With HSE06, we obtain for In2Ba3O6 in I4/mmm a calculated band gap of 2.14 eV. When it is measured, the band gap is 2.8 eV (tetragonal, powder). Calculations on double perovskite Sr2AlTaO6 in Fm-3m with r²SCAN yield a density ρ of 6.74 g/cm^3, an E_hull (compound itself excluded from the hull) of -55 meV per atom and an atomization energy per atom of 6.57 eV per atom. Calculations on Al7InAg8O16 in P1 with r2SCANh yield a calculated Eg^SOC of 1.84 eV, a density ρ of 5.65 g/cm^3 and an E_hull (compound itself excluded from the hull) of 96 meV per atom. With r2SCAN+rVV10, we obtain for matlockite-type praseodymium oxide chloride a density ρ of 5.66 g/cm^3 and an E_hull (compound itself excluded from the hull) of -210 meV per atom. With r²SCAN, we obtain for the (201) surface of Ag2BeSiO4 in Pca21 (remark: may be polar) a surface energy per unit area of 0.80 J/m^2. With r²SCAN, we obtain for zinc-blende carborundum (nonmagnetic calculation) a cell volume per atom of 10.3 Å³/atom. Experimentally, SiC (F-43m) has a volume of 10.35 Å³/atom (diffraction). Calculations on the (110) Ga2CuTe4 surface in I-4 with r²SCAN yield a surface energy per unit area of 0.37 J/m^2. With the study of adsorption in HSE06+D4 (starting from r2SCAN's structures), we obtain for the (102) stannite-type InZn2CuSe4 surface a ΔE_ads(CO) at the HSE06-D4 level of -0.68 eV.